* MgBa$_2$PoO$_6$ in Fm$\bar{3}$m: DFT (r2SCAN) net magnetic moment 0.00 μB per atom
* rock-salt BaS: r2SCAN+rVV10 formation energy -2.45 eV per atom [experiment: formation enthalpy = -464 kJ/mol (298 K)]
* Cs2Pd9Ge2Si2 in P-62m: DFT (r2SCAN) density 7.37 g/cm³, cohesive energy 4.01 eV/atom, states at Fermi level 0.285 per eV per atom
* corundum-type Nb$_2$Mg$_4$O$_9$: DFT (r2SCAN) shear modulus 80 GPa, Young's modulus 206 GPa
* Sc$_3$KS$_5$ in P2$_1$/m: r2SCAN+rVV10 volume 22.6 Å³ per atom
* Al$_3$Au$_4$Cu$_2$ in Imm2: DFT (r2SCAN) shear modulus 35 GPa, Young's modulus 98 GPa
* CaLiNaI$_4$ in Pnma: an estimate of Ce³⁺'s light (r2SCAN+U ΔSCF and a learned potential's force constants) estimated Stokes shift of Ce³⁺ 0.11 eV, estimated width of each of Ce³⁺'s two emission bands at 300 K 126 meV
* MnMoNbZr$_3$Ge$_3$ in P2$_1$2$_1$2$_1$: DFT (r2SCAN) shear modulus 81 GPa, Young's modulus 204 GPa
* Pt$_2$Fe$_4$Ca(110) surface in P4$_2$/mnm: DFT (r2SCAN) surface energy 1.50 J/m²
* Hf$_{13}$Zn$_{14}$CuO$_{42}$ in P1: hybrid DFT (HSE06) (remark: the magnetic order is undecided) net magnetic moment 0.01 μB per atom
* B$_7$AsP$_6$ in R3: DFT (r2SCAN) formation energy -0.43 eV per atom
* PbSb$_2$As$_2$P$_4$O$_{22}$ in R$\bar{3}$: r2SCAN+rVV10 formation energy -1.75 eV per atom
* CuBaO$_2$ in P4$_2$/mmc: r2SCAN+U volume 15.1 Å³ per atom
* BiCuI4 in P4122, interstitial H: r2SCAN, against HSE06's band edges defect's donor level, below the conduction-band bottom 1.04 eV, defect's acceptor level, above the valence-band top 1.34 eV, defect's deepest level, from the nearer band edge 1.04 eV, formation energy of interstitial H⁺ at the valence-band top 0.46 eV
* NbRuO$_4$ in I4$_1$md: DFT (r2SCAN) largest atomic moment 0.59 μB, magnetisation 0.17 T, size of the spin polarisation at Fermi level 100 %, lead of parallel spins over the best other order 4.2 meV per magnetic atom
* chalcopyrite CaGeN$_2$: DFT-PBEsol binding energy of a hydrogen-like donor 21.8 meV, orbital radius of a hydrogen-like donor 21.9 Å, static permittivity that screens a point charge 15.1
* PtBa$_{35}$O$_{36}$ in Amm2: r2SCAN0 volume 20.2 Å³ per atom
* Be$_4$MgSe$_5$(132) surface in I$\bar{4}$: r2SCAN+rVV10 surface energy 0.65 J/m²
* AlRu$_6$Ti$_3$Ge$_2$(011) surface in Immm: DFT (r2SCAN) surface energy 2.81 J/m²
* VMo3C3 in Pm-3m: DFT (r2SCAN) net magnetic moment 0.00 μB per atom
* NaLa$_7$Ni$_8$O$_{32}$ in P$\bar{1}$: r2SCAN+U (remark: the magnetic order is undecided) net magnetic moment 0.00 μB per atom
* ZnB4N4 in P-3m1, neutral N vacancy, N-rich: DFT (r2SCAN) formation energy 7.80 eV
* NbCuO$_3$ in C2/m: hybrid DFT (HSE06) calculated least direct gap 2.28 eV [experiment: smallest direct gap = 2.09 eV (powder, diffuse reflectance)]
* GaNbTi$_3$Ge$_7$(13$\bar{2}$) surface in C2: DFT (r2SCAN) surface energy 1.46 J/m²
* ScBiO$_4$ in P$\bar{1}$: hybrid DFT (HSE06) calculated band gap 2.44 eV
* WLa$_2$O$_6$ in P$\bar{3}$: r2SCAN+U density 7.53 g/cm³
* ScZn$_2$AgO$_4$ in P$\bar{3}$m1: hybrid DFT (HSE06) formation energy -1.96 eV per atom
* Ni$_3$Hg$_4$Ag$_2$F$_{30}$ in P$\bar{3}$: r2SCAN+rVV10 bulk modulus 38 GPa
* Ge$_3$SiO$_8$ in P3$_2$21: DFT (r2SCAN) shear modulus 31 GPa, Young's modulus 75 GPa
* CaAlSnN3 in Pmc21: the study of doping limits (r2SCAN, against HSE06's band edges) p-type doping limit above the valence-band top 1.24 eV, n-type doping limit below the conduction-band bottom 0.83 eV, lower doping limit 0.83 eV
* ScGaGe in Cmcm: DFT (r2SCAN) volume 18.4 Å³ per atom
* Zn2(NH2)F3 in Pmn21: hybrid DFT (HSE06) calculated band gap 5.17 eV